First-principles data

With PBE, we obtain for SrAl2ZrO6 (space group #155) a calculated smallest direct gap of 3.708 eV.

Experimentally, AlN (F-43m) has a smallest direct gap of 5.93 eV (film, spectroscopic ellipsometry). Calculations on aluminum nitride (space group #194) (P = 1.5 GPa) with LDA yield a calculated smallest direct gap of 2.826 eV.